First-principles data

Experimentally, Sn2Pd (I41/acd) has a formation enthalpy of -150 kJ/mol (at 300 K, by direct drop calorimetry).
Q: What does DFT-HSE06 give for Sn2Pd (Fm-3m)?
A: The formation energy is -0.45 eV per atom.

Q: What does PET-OMAD-S (machine-learned potential) give for Mg2K2AsP (P2_1/m) (2 + 2 superlattice)?
A: The formation energy is -0.67 eV per atom.

Q: What does PET-OMAD-S (machine-learned potential) give for Al5N4As (I-4m2)?
A: The formation energy is -1.08 eV per atom.

Task: estimate the PET-OMat-S (machine-learned potential) result for SrCa3Pb6Ga2 (R3m).
Answer: formation energy -0.30 eV per atom

Q: What does DFT-PBEsol give for In6BP4As3 (R3m)?
A: The formation energy is -0.03 eV per atom.

Q: What does DFT-r2SCAN give for Na3InI6 (R-3)?
A: The formation energy is -1.24 eV per atom.

Task: estimate the DFT (LDA) result for ZnPdLa2As2O2 (P-4m2) (remark: doubtful: it includes the strain energy of another functional's geometry).
Answer: formation energy -2.00 eV per atom

Task: estimate the DFT (LDA) result for barium indate (Ba2In2O5) (C2/m) (remark: doubtful: it includes the strain energy of another functional's geometry).
Answer: formation energy -2.36 eV per atom

Q: What does DFT-r2SCAN give for chromium ditelluride (CrTe2) (Pa-3)?
A: The formation energy is -0.31 eV per atom.

Task: estimate the DFT-HSE06 result for AgBa2LiSb2 (P-6m2).
Answer: formation energy -1.02 eV per atom

Q: What does rVV10 give for Te4Bi3AsSe2 (Cm)?
A: The formation energy is -0.22 eV per atom.

Q: What does DFT-HSE06 give for Ca4AsP11 (P1)?
A: The formation energy is -0.62 eV per atom.

Task: estimate the DFT-HSE06 result for Sn5C3 (R3m).
Answer: formation energy 0.71 eV per atom

Q: What does DFT-r2SCAN give for AlGa3N3As (Cm)?
A: The formation energy is -0.54 eV per atom.

Q: What does DFT-r2SCAN give for SrLi2GeSe2S2 (Fmm2)?
A: The formation energy is -1.38 eV per atom.

Task: estimate the PET-OMat-S (machine-learned potential) result for MgRhSb (F-43m).
Answer: formation energy -0.51 eV per atom